Q: What does DFT (r2SCAN) give for Cu2S4SiSr in I-42m, tetragonal (biaxially strained by +1.2% in the (001) plane) (remark: without LO-TO splitting)?
A: The highest phonon wavenumber at q = 0 (without LO–TO splitting) is 517 1/cm.

Q: What does hybrid DFT (HSE06) give for Bi2HfMgO6 in R3, rhombohedral (sheared by +4.5% between the [11-20] and [0001] axes) (remark: without LO-TO splitting)?
A: The highest phonon wavenumber at q = 0 (without LO–TO splitting) is 704 1/cm.

Task: estimate the DFT (r2SCAN) result for As4GaIn4P in Imm2, orthorhombic (-2.4% strain along the [010] axis, no transverse cell relaxation) (remark: without LO-TO splitting).
Answer: highest phonon wavenumber at q = 0 (without LO–TO splitting) 328 1/cm

Task: estimate the HSE06+D3(BJ) result for γ-SeO2 in Pmc21 (remark: without LO-TO splitting).
Answer: highest phonon wavenumber at q = 0 (without LO–TO splitting) 969 1/cm

Task: estimate the DFT (r2SCAN) result for Hf2ZrInC in P4/mmm (remark: without LO-TO splitting).
Answer: highest phonon wavenumber at q = 0 (without LO–TO splitting) 566 1/cm

Task: estimate the hybrid DFT (HSE06) result for BaMgTl3 in I-4m2 (remark: without LO-TO splitting).
Answer: highest phonon wavenumber at q = 0 (without LO–TO splitting) 166 1/cm

Q: What does BEEF-vdW give for GeTi3 in I4/mmm, tetragonal (remark: without LO-TO splitting)?
A: The highest phonon wavenumber at q = 0 (without LO–TO splitting) is 290 1/cm.

Task: estimate the DFT (r2SCAN) result for Ge2PbSn in Pmc2_1, orthorhombic (biaxially strained by +1.6% in the (001) plane) (remark: without LO-TO splitting).
Answer: highest phonon wavenumber at q = 0 (without LO–TO splitting) 218 1/cm

Q: What does PET-OMAD-S (machine-learned potential) give for Cu6NSi2 in Fm-3m, cubic (remark: without LO-TO splitting)?
A: The highest phonon wavenumber at q = 0 (without LO–TO splitting) is 510 1/cm.

Task: estimate the HSE03 result for TiSi2-type Ge2Ti (+1% equibiaxial strain in (001), other strain components zero) (remark: without LO-TO splitting).
Answer: highest phonon wavenumber at q = 0 (without LO–TO splitting) 310 1/cm

Experimentally, unstrained CSi (3C (zinc blende), F-43m) has a highest zone-centre phonon of 797.5 cm⁻¹ (292 K, FTIR reflectance).
Task: estimate the DFT (r2SCAN) result for CSi in I2_12_12_1, orthorhombic (biaxially strained by -1% in the (001) plane) (remark: without LO-TO splitting).
Answer: highest phonon wavenumber at q = 0 (without LO–TO splitting) 850 1/cm

In the lab, unstrained NiTiO3 (R-3) shows a highest zone-centre phonon of 705 cm⁻¹ (powder, Raman spectroscopy).
Q: What does rigid-ion Morse (force field) give for ilmenite NiTiO3 in R-3 (-0.5% uniaxial strain along [0001]) (remark: not the ground state; without LO-TO splitting)?
A: The highest phonon wavenumber at q = 0 (without LO–TO splitting) is 806 1/cm.

Task: estimate the DFT-PBEsol result for GeTiZr in I4/mmm, tetragonal (remark: without LO-TO splitting).
Answer: highest phonon wavenumber at q = 0 (without LO–TO splitting) 306 1/cm

Task: estimate the DFT (r2SCAN) result for As2W in P6_422, hexagonal (remark: without LO-TO splitting).
Answer: highest phonon wavenumber at q = 0 (without LO–TO splitting) 238 1/cm

Q: What does DFT-PBEsol give for Y2RuSi in Amm2 (remark: without LO-TO splitting)?
A: The highest phonon wavenumber at q = 0 (without LO–TO splitting) is 344 1/cm.

Q: What does PET-MAD-S 1.6+D3(BJ) (machine-learned potential) give for C3Ca3Se in Cmmm, orthorhombic (+1.5% strain along the [010] axis, no transverse cell relaxation) (remark: without LO-TO splitting)?
A: The highest phonon wavenumber at q = 0 (without LO–TO splitting) is 1671 1/cm.